Co₈BC₃ in C2/m, monoclinic, spins ferromagnetic by HSE06 (remark: doubtful: it includes the strain energy of another functional's geometry) => formation energy from the elements 0.38 eV atom⁻¹
AgCu₂AsSeS₃ in Cm, monoclinic by r2SCAN (remark: doubtful: the gap is so narrow that the bands may be inverted) => directionally averaged hole effective mass (harmonic mean) 0.172 m_e
SnAt₂ in R-3m, rhombohedral, on the lattice of PbAt2 by HSE06 => computed Eg 1.65 eV
manganese tungsten oxide (Mn₃WO₆) in R-3, rhombohedral, -0.5% uniaxial strain along [11-20] by HSE06 (remark: not the ground state) => highest spin moment of any atom 4.562 μ_B [expt.: unstrained Mn3WO6 (Ni3TeO6-type, R3): ordered moment 4.2 μB (for Mn, 5 K, neutron powder diffraction)]
famatinite-type GaIn₃As₄ in I-42m, tetragonal, +1.5% uniaxial strain along [001] by CAM-B3LYP => computed Eg 2.49 eV [expt.: unstrained In0.75Ga0.25As (alloy, F-43m): band gap 0.57 eV (12 K, band-to-band photoluminescence peak)]
calcium ruthenium lead oxide (CaRuPb₂O₆) in R-3, rhombohedral, +4.5% uniaxial strain along [1-100] by HSE06 => density of electronic states g(E) within roughly 0.2 eV on either side of the Fermi level 0.167 states/eV per atom, spin polarization P close to the Fermi level 99.66 %, highest spin moment of any atom 1.519 μ_B
barium iridium oxide (Ba₂IrO₆) in Fm-3m, cubic, +4.5% biaxial strain in the (110) plane by r2SCAN (remark: doubtful) => shortest O–neighbor distance in the first coordination shell 1.861 Å, longest O–X distance (X = first-shell neighbor) 1.882 Å
cesium palladium magnesium bromide (Cs₂PdMgBr₆) in I4/mmm, tetragonal by PBEsol => electron effective mass 0.56 m_e
C₄H₂₀Cl₆Ir₂O₆ in P-1, triclinic, -1.5% uniaxial strain along [100] by HSE06+D3 => longest C–X distance (X = first-shell neighbor) 1.090 Å, mean transverse strain ε_trans 0.389 %
Cd₂SSe in C2/m, monoclinic by MS0 (remark: doubtful: it includes the strain energy of another functional's geometry) => relative energy vs. I41/amd ordering 0.533 meV per atom
SnMgCu₂S₂Se₂ in C2, monoclinic by r2SCAN => mean Mg-site bond distance (CN = 4) 2.516 Å
fergusonite NbLaO₄ by HSE06 (remark: doubtful) => directionally averaged hole effective mass (harmonic mean) 1.720 m_e